DFT results

We ran r²SCAN+rVV10 on rhombohedral V2CAs2 (space group R-3m, No. 166) and found that its calculated band gap is 0.00 eV.
We ran HSE06 on palmierite-type Ba3V2O8 and found that its calculated band gap is 5.38 eV. Experimentally, it has a band gap of 3.57 eV (powder, UV-vis diffuse reflectance).